Simulation summary

Crystal; Symmetry; Theory; Shear modulus μ [GPa]; Modulus of elasticity [GPa]; Poisson's coefficient ν; Volumetric mass density [g/cm3]; Bulk modulus [GPa]; A_U; experiment
GeI3La3; I4_132, #214; r²SCAN+rVV10; 19.7; 49.8; 0.26; 5.71; 34.7; 1.8; -
Ga2MgSe2Te2; P1, #1; r²SCAN+rVV10; 18.8; 47.9; 0.27; 4.80; 34.6; 1.4; -
CsS8Y5; C2/m, #12; r²SCAN+rVV10; 23.5; 59.9; 0.27; 3.67; 40.3; 0.99; -
spinel zinc aluminum selenide; -; r²SCAN; 39.2; 100; 0.28; 4.87; 75.8; 1.2; "density 4.84 g/cm³ (spinel, metastable high-pressure phase, X-ray density); ZnAl2Se4 (defect chalcopyrite, I-4): bulk modulus 43.7 GPa (second-order Birch-Murnaghan fit, high-pressure X-ray diffraction)"
Ag2CrO4 (disilver chromate); Fd-3m, #227; r²SCAN; 15.0; 42.7; 0.43; 6.06; 95.0; 0.08; Ag2CrO4 (Pnma): density 5.625 g/cm³ (298 K), bulk modulus 52 GPa (powder, 295 K, X-ray diffraction in a diamond-anvil cell to 3.5 GPa)
Ag2PS5; Cm; r²SCAN+rVV10; 11.4; 29.2; 0.28; 3.85; 13.9; 4.5; -
Ca2BiO2(AsO4); Cmc21; r²SCAN; 32.3; 84.1; 0.30; 5.20; 66.0; 1.3; -
Cu2O; Pn-3m; r²SCAN; 7.4; 21.8; 0.47; 6.21; 127; 0.12; shear modulus 10.3 GPa (Cu2O type, 293 K, Hill average from single-crystal elastic constants, ultrasonic pulse), Young's modulus 30.12 GPa (cuprite), Poisson's ratio 0.454 (single crystal, ultrasonic), density 6.1 g/cm³ (Cu2O type, 293 K, X-ray density), bulk modulus 105.7 GPa (Cu2O type, 293 K, adiabatic, Hill average from single-crystal elastic constants, ultrasonic pulse)
C6H6IKO4S; P21/c; r²SCAN+rVV10; 6.7; 17.2; 0.28; 2.34; 12.2; 1.3; -
TiV8Mo3; P3m1; r²SCAN; 72.1; 194; 0.35; 7.22; 208; 0.08; -
Mg4Pd5Sn; P4/mmm, #123; r²SCAN; 24.7; 68.9; 0.39; 7.65; 107; 10; -
Cu3Mg4; I4/mmm, #139; r²SCAN; 38.4; 95.5; 0.24; 4.12; 61.0; 1.8; -
AuGe2; Pnnm; r²SCAN; 24.2; 66.3; 0.37; 9.53; 72.3; 30; -
BaCuGa; P2_13, #198; r²SCAN; 19.9; 52.0; 0.31; 5.84; 45.6; 0.05; -
CoGaLa2; P2_1/m, #11; r²SCAN; 10.1; 28.1; 0.39; 6.64; 42.5; 7.4; -
C14H8N2O6U; P-1; r²SCAN+rVV10; 12.8; 33.1; 0.29; 2.68; 13.6; 23; -